Computed values

Mg₂PtO₄ (space group Imma) | HSE06 | calculated smallest direct gap 2.898 eV
BaSr₂TiSn₂O₉ (space group P3m1) | evGW0@r2SCAN | calculated smallest direct gap 5.581 eV
ordered MgTe₀.₂₅Se₀.₇₅ (space group Pm3̄m), +2% biaxial strain in the (111) plane | HISS | calculated smallest direct gap 2.184 eV | energy relative to the unstrained cell 7.105 meV/atom | mean in-plane stress, positive in tension 2.527 GPa
Cs₃KAu₂AsP (space group Pm), -2% biaxial strain in the (001) plane | HSE06 | calculated smallest direct gap 1.448 eV
wurtzite zinc(II) oxide (space group P6₃mc), -0.75% biaxial strain in the (10-10) plane | HSE06 | calculated smallest direct gap 2.515 eV [experiment: unstrained ZnO (wurtzite, P63mc): band gap = 3.4 eV (300 K)]
In₅Ga₂P₅As₂ (space group R3m) | evGW0@r2SCAN | calculated smallest direct gap 1.022 eV
ordered Mg₀.₅Cd₀.₅Te (space group P4̄m2), +1.2% biaxial strain in the (001) plane | PBEsol | calculated smallest direct gap 1.364 eV
Pb₂AlTaO₆ (space group P4/mmm) | r²SCAN | calculated smallest direct gap 1.858 eV
CsRbLi₂Hg₂Te₄ (space group Cmm2) | evGW0@PBEsol | calculated smallest direct gap 2.950 eV
aluminium niobate (space group Cmmm), +2% biaxial strain in the (100) plane | HSE06 | calculated smallest direct gap 3.165 eV | energy relative to the unstrained cell 14.33 meV/atom | mean in-plane stress, positive in tension 11.25 GPa
ScCu₃Ga₂O₆ (space group P3̄m1) | r²SCAN | calculated smallest direct gap 2.038 eV
Tl₂SeI₄ (space group I4/mmm) | HSE06 | calculated smallest direct gap 2.198 eV
Pb2CdS3 (space group Immm), +3% biaxial strain in the (001) plane | HSE06 | calculated smallest direct gap 1.711 eV | energy relative to the unstrained cell 14.50 meV/atom | mean in-plane stress, positive in tension 3.062 GPa
CsKPdH2 (space group I4mm) | AM05 | calculated smallest direct gap 1.308 eV
lithium gallium sulfide (space group P4̄m2) | PBEsol+SOC | calculated smallest direct gap 2.139 eV [experiment: LiGaS2 (orthorhombic Pna21): band gap = 4.15 eV (single crystal, optical absorption)]
Pb₂OSe (space group I4̄2d) | HSE06 | calculated smallest direct gap 0.705 eV | hole mass (harmonic mean over directions) 0.590 m_e
InAl3P3Sb (space group P3m1) | PBEsol | calculated smallest direct gap 0.333 eV
SrAl₂S₂Se₂ (space group Cccm) | HSE06 | calculated smallest direct gap 4.416 eV
Cd₃Zn₃S₅Se (space group P3m1) | HSE06 | calculated smallest direct gap 2.268 eV
Rb₂KTlI₄ (space group P2/m), -2.4% uniaxial strain along [100] | DD-r2SCANH | calculated smallest direct gap 5.574 eV
HfZrS4 (space group P-3m1), +2.25% biaxial strain in the (0001) plane | TASK | calculated smallest direct gap 2.078 eV
Li₃ScAs₂ (space group P3̄m1) | HSE06 (remark: doubtful) | calculated smallest direct gap 1.353 eV
AgAlS2 (space group P3m1) | LMBJ | calculated smallest direct gap 3.095 eV [experiment: AgAlS2 (I-42d): band gap = 3.13 eV (single crystal, room-temperature gap)]
CaAl₂Ge₂O₈ (space group P3̄) | WC | calculated smallest direct gap 3.921 eV
silver gallium diselenide (space group P4̄m2), +2.4% uniaxial strain along [110], other dimensions held | evGW0@r2SCAN | calculated smallest direct gap 0.765 eV [experiment: unstrained AgGaSe2 (I-42d): band gap = 1.7 eV (optical absorption edge)]
NaAlAsH (space group P63mc), on the lattice of NaAlPH | CAM-B3LYP | calculated smallest direct gap 6.592 eV
Ag₂Cd₂In₂TeSe₅ (space group P1), on the lattice of Ag2Zn2In2TeSe5 | PBEsol+D3(BJ) (remark: doubtful: the gap is so narrow that the bands may be crossed or inverted) | calculated smallest direct gap 0.116 eV
La2Zr2O7 (space group C2/m), on the lattice of Y2Zr2O7 | optB86b-vdW | calculated smallest direct gap 3.986 eV
Rb₂GeF₄Br₂ (space group I4/mmm), +1.5% biaxial strain in the (100) plane | B3PW91 | calculated smallest direct gap 5.773 eV
Cu₂SnCl₆ (space group R3), -1.5% biaxial strain in the (0001) plane | TASK | calculated smallest direct gap 1.257 eV
Y4GeO8 (space group C2/m) | r2SCANh | calculated smallest direct gap 4.500 eV
zinc-blende GaSb (space group F-43m), +1.5% biaxial strain in the (110) plane | M05 | calculated smallest direct gap 1.153 eV [experiment: unstrained GaSb (F-43m): band gap = 0.67 eV]